The (11-20) facet of hexagonal KPZn [#194] (6.1 Å thick layer) was studied in hybrid DFT (HSE06), where its mean distance to the nearest neighbour equals 2.567 Å, its distance between the film's outermost nuclei equals 4.684 Å and its shortest distance between two atoms equals 2.205 Å.
Within hybrid DFT (HSE06), zincblende cadmium(II) selenide [#216] is found to have a volume of 29 Å³ per atom. Experimentally, CdSe (P63mc) has a volume of 28.05 Å³/atom (diffraction).